First-principles data

compound; space group; case; functional; result; measured
cubic MgSrGe; F-43m, no. 216; on the lattice of CaMgGe; vdW-DF-cx; bulk modulus B 55 GPa; -
wurtzite cadmium telluride; P6_3mc, no. 186; -; PW91; calculated band gap 0.73 eV; CdTe (P63mc): band gap 1.47 eV (film, UV-Vis absorption)
orthorhombic Ti2BiKO6; Amm2, no. 38; -; DFT (PBE); calculated Eg^dir 3.025 eV; K0.5Bi0.5TiO3 (alloy, P4mm): optical gap 3.01 eV (ceramic, direct, UV-visible)
cubic NbHfLaKO6; F-43m, no. 216; at 2.5 GPa; AM05; DOS within ~0.2 eV of EF 0.231 states/eV per atom; -
hexagonal Al5C3N; P6_3/mmc, no. 194; +2% uniaxial strain along [0001]; PET-MAD-S 1.6 (machine-learned potential); "total energy per atom referenced to zero strain 3.929 meV per atom; applied uniaxial stress (σ > 0 for tension) 5.583 GPa"; -
WMoN; R3m; -; PET-OMAD-S (machine-learned potential); E_form -0.39 eV atom⁻¹; -
CdZnSn4O10; Amm2; -2% biaxial strain in the (010) plane; DFT (r2SCAN); "total energy per atom referenced to zero strain 9.184 meV per atom; half-trace of the in-plane stress tensor (compression negative) -5.270 GPa"; -
CoPd3Si8; Cmmm; on the lattice of CoNi3Si8; WC; DOS within ~0.4 eV of EF 0.156 states/eV per atom; -